DFT results

Experimentally, Cd0.25Zn0.75O (alloy, P63mc) has a band gap of 2.46 eV (film, near-band-edge luminescence). At the HSE06 level, ordered Cd₀.₂₅Zn₀.₇₅O [Cmcm] shows a calculated band gap of 2.0 eV. At the HSE06 level, CeIn₇B₈O₂₄ [R3̄] shows a calculated band gap of 2.5 eV. According to HSE06, CuNa₃Te₂ [I4₁32] has a calculated band gap of 3.0 eV. According to r2SCAN, Mn₂LiSi [F4̄3m] has a calculated band gap of 0.0 eV. At the HSE06 level, Si₁₁C₁₃ [P6₃cm] shows a calculated band gap of 2.9 eV. At the r2SCAN level, Fe₂₁Mn₂B₆ [Fm3̄m] shows a calculated band gap of 0.0 eV. At the HSE06 level, Si₃C₂ [Pnna] shows a calculated band gap of 1.8 eV. At the HSE06 level, AcNaTeSe [R3m] shows a calculated band gap of 2.6 eV. According to r2SCAN, MoZr₂CN₂ [I4/mmm] has a calculated band gap of 0.0 eV. At the r2SCAN level, ZrPtBa₃Se₂S₄ [P2₁/c] shows a calculated band gap of 1.9 eV. According to HSE06, HfInSc₁₅Si₁₅O₅₆ [C2] has a calculated band gap of 5.3 eV. According to HSE06, cubic MgRbF₃ has a calculated band gap of 9.6 eV. According to r2SCAN, VNbBa₂C₂N₂ [Pmma] has a calculated band gap of 0.0 eV. According to r2SCAN, AlGa₂InO₆ [C2/m] has a calculated band gap of 3.0 eV. Experiment gives As2Se3 (P21/c) a band gap of 2.1 eV (crystalline). According to HSE06, α-As₂Se₃ has a calculated band gap of 2.1 eV. According to HSE06, TlHf9TaO21 [P-1] has a calculated band gap of 3.4 eV. According to HSE06, TiBaTeO₆ [P312] has a calculated band gap of 4.2 eV. At the r2SCAN level, CaRe9Ru50 [Pm] shows a calculated band gap of 0.0 eV. At the GW (G0W0 from HSE06) level, BeIn15As15Te [Cm] (start: HSE06) shows a calculated band gap of 0.8 eV. According to r2SCAN, AuLu₂₃Ba₁₂O₄₈ [P1] has a calculated band gap of 1.7 eV. At the HSE06 level, In4ZrSe2S6 [R3m] shows a calculated band gap of 1.7 eV. At the HSE06 level, Al₂MgCaTe₂S₃ [P3m1] shows a calculated band gap of 3.0 eV. According to DD-RSH-CAM with spin-orbit coupling, K₃SbO [P1] has a calculated band gap of 1.9 eV. At the HSE06 level, In₁₄MnGeTe₈Se₁₆ [P1] shows a calculated band gap of 1.7 eV. According to r2SCAN, cubic perovskite MgAgF₃ has a calculated band gap of 2.7 eV. At the GW (G0W0 from HSE06) level, Zn₂Ca₂As₂Te [R3̄m] (start: HSE06) shows a calculated band gap of 1.7 eV. At the HSE06 level, Nb6Si2O11 [C2/m] shows a calculated band gap of 0.1 eV. Experimentally, SiC (phase not stated) has a band gap of 2.86 eV (single crystal, 300 K, optical absorption). At the r2SCAN level, 51R-SiC shows a calculated band gap of 2.4 eV. According to r2SCAN+rVV10, ZrHfYO₅Cl [P2₁/c] has a calculated band gap of 4.4 eV. According to HSE06, Cd₁₁Hg₉Te₄S₁₆ [P4̄] has a calculated band gap of 1.0 eV. According to HSE06, AuTaN2 [R-3m] has a calculated band gap of 0.8 eV. At the r2SCAN level, Al₈GaAu₃ [R3m] shows a calculated band gap of 0.0 eV.